First-principles data

compound  space group  case  lab value  theory  remark  result
Al3As3In4P4  Cm  S dopant on a P site (S_P) (site 3 of 4), on 1 of 12 sublattice sites  -  r2SCAN  -  computed widest gap in the density of states around E_F 0.932 eV; computed highest occupied to lowest unoccupied eigenvalue gap 0.000 eV
B3C3Mo4Sc4  P-1  -  -  HSE06  -  enthalpy of formation -0.38 eV atom⁻¹
CrHf2N4Ti  I-4m2  -  -  N12  -  density of states N(E) averaged over approximately E_F ± 0.4 eV 0.490 states/eV per atom; spin polarization near the Fermi level 15.06 %; largest atomic spin magnetic moment 2.390 μB
CaSe4Y2  P2/m  -  -  HSE06  -  computed widest gap in the density of states around E_F 1.995 eV; computed highest occupied to lowest unoccupied eigenvalue gap 1.995 eV
Cl6CsRe  -  slab model of the (11-20) surface, slab thickness of about 14 Å, surface indexed in the ordered cell  -  r2SCAN  -  vacuum work function 6.46 eV
Ta2Cr3Fe  R-3m  -  -  PBEsol  -  total magnetic moment per atom 0.23 μ_B/atom
V2W  P63/mmc  (10-10) slab, t_film = 8.5 Å  -  LDA  doubtful: it includes the strain energy of another functional's geometry  surface energy 3.33 J m-2
HfPtSi  Pnma  Bi dopant on a Si site (Bi_Si), on 1 of 8 sublattice sites  -  r2SCAN  -  lattice parameter along the a axis 6.636 angstrom; lattice constant b 3.949 angstrom; c 7.619 angstrom; mean distance between the dopant and its 9 nearest neighbours 2.838 angstrom; ΔV/V (per-atom volumes) 3.978 %
P  Amm2  neutral single vacancy (V_P) (site 4 of 4), 24-atom simulation cell  undoped P (black phosphorus (orthorhombic), Cmce): band gap 0.33 eV (4.4 K, scanning tunneling spectroscopy)  GW (G0W0@r2SCAN)  -  computed widest gap in the density of states around E_F 0.752 eV; computed highest occupied to lowest unoccupied eigenvalue gap 0.531 eV
S5SiY6  C2/m  Se dopant on a S site (Se_S) (site 2 of 3), 5% Se substitution  -  r2SCAN  -  lattice parameter along the a axis 6.858 angstrom; lattice constant b 11.91 angstrom; c 6.856 angstrom; mean distance between the dopant and its 6 nearest neighbours 2.871 angstrom; ΔV/V (per-atom volumes) 0.456 %
Ag4Mg2Sr  -  slab model of the (100) surface, thickness t ≈ 11 Å (ordered-cell indices), Pd substitution at the outermost Ag sites  -  HSE06  doubtful  density of states N(E) averaged over approximately E_F ± 0.2 eV 0.307 states/eV per atom
Rh5W  Amm2  -  -  r2SCAN  -  density of states N(E) averaged over approximately E_F ± 0.2 eV 0.968 states/eV per atom